Simulation summary

compound & symmetry & system & functional & remark & result & measured \\
\hline
Ti2CaO4 & Cmcm, No. 63 & - & HSE & - & volume 11 Å^3/atom & volume 10.87 Å³/atom (diffraction) \\
AuAgCs2Te2 & P-6m2, No. 187 & -1% uniaxial strain along [0001] & GGA-PBEsol & without LO-TO splitting & ω_max(Γ) 144 1/cm & - \\
CS2 & R-3c & - & rVV10 & - & theoretical energy band gap 2.6 eV & - \\
Al2GaP2Sb & Imm2, No. 44 & - & PET-OMAD-S (machine-learned potential) & - & Debye temperature from elastic constants 358.7 K & - \\
MoZrS4 & Pmmn, No. 59 & - & r²SCAN+rVV10 & - & density of states N(E) averaged over approximately EF ± 0.4 eV 0.542 states/eV per atom & - \\
AcSBr & P4/nmm & -2.4% uniaxial strain along [001] & PET-MAD-S 1.6 (machine-learned potential) & - & volume 31 Å^3/atom & - \\
SnMgP2O8 & C2/m, No. 12 & - & r²SCAN & - & volume 11 Å^3/atom & - \\
SnMnF6 & Fm-3m, No. 225 & - & AM05 & not the ground state & electron band mass 0.56 m0 & - \\
TiWSe2Te2 & P3m1 & - & rVV10 & - & lowest zone-centre optic mode frequency (negative when imaginary) 19.68 1/cm & - \\
YAgP & P-6m2 & - & r²SCAN & - & ab-plane ρ × λ 16.49 10⁻¹⁶ Ω m²; out-of-plane (c-axis) ρλ product 15.41 10⁻¹⁶ Ω m² & - \\
Ca2SSe & P4/mmm, No. 123 & - & r²SCAN & - & volume 25 Å^3/atom & - \\
MgHg3S4 & P-43m, No. 215 & - & GGA-PBEsol & doubtful: two programs disagree under PBEsol & directionally averaged lattice thermal conductivity κL at 300 K 1.021 W/mK; directionally averaged lattice thermal conductivity at 300 K without isotope scattering 1.022 W/mK & - \\
Al2GaFe3 & P4/mmm, No. 123 & -3.6% biaxial strain in the (001) plane & HSE & doubtful: the cell isn't fully relaxed & theoretical energy band gap 0.0 eV & - \\
Cd2Zn3S2Se3 & R3m & -1% biaxial strain in the (11-20) plane & Stillinger-Weber (force field) & without LO-TO splitting & ω_max(Γ) 433 1/cm & - \\
Ge7Si3 & R3m & +1.6% biaxial strain in the (11-20) plane & HSEsol & - & volume 22 Å^3/atom & - \\
MoCaN2 & P63/mmc, No. 194 & - & GW (G₀W₀@r²SCAN) & - & theoretical energy band gap 0.5 eV & - \\
MoNb2Hf & P4/mmm, No. 123 & +3% shear strain between [001] and [100] & r²SCAN & - & theoretical energy band gap 0.0 eV & - \\
ZrHfNaN3 & C2/m, No. 12 & - & optB88-vdW & doubtful: it includes the strain energy of another functional's geometry & energy relative to the composition-weighted average of NaHf2N3 and NaZr2N3 in their P-3m1 forms 1.629 meV per atom & - \\
ZnMg2N2 & I4/mmm, No. 139 & +2% uniaxial strain along [100] & LDA & - & theoretical energy band gap 0.3 eV & - \\
Zn2V6C & I4/mmm, No. 139 & - & GGA-PBEsol & - & density of states N(E) averaged over approximately EF ± 0.2 eV 0.709 states/eV per atom; Voigt–Reuss–Hill shear modulus 82.75 GPa; E_Hill 217.6 GPa; polycrystalline Poisson's ratio ν (Hill average) 0.315; polycrystalline longitudinal elastic wave velocity vl 6.775 km s⁻¹; vt (polycrystal) 3.521 km s⁻¹ & - \\
Ba5S4Se & C2/m & - & PET-OMat-S (machine-learned potential) & without LO-TO splitting & ω_max(Γ) 207 1/cm & - \\
PbTe & P63/mmc, No. 194 & -1.6% uniaxial strain along [11-20] & PBEsol0 & - & theoretical lowest direct bandgap 0.907 eV; elastic strain energy 1.083 meV per atom; axial stress under uniaxial loading (tensile positive) -0.636 GPa & unstrained PbTe (rocksalt, Fm-3m): smallest direct gap 0.32 eV (300 K, direct) \\
SnB2TiS6 & R-3, No. 148 & +1% biaxial strain in the (0001) plane, other dimensions held & GGA-PBEsol & - & lowest zone-centre optic mode frequency (negative when imaginary) 53.38 1/cm & - \\
MAX-phase GaMo2C & - & - & SCAN+rVV10 & - & enthalpy of formation -0.1 eV/atom & - \\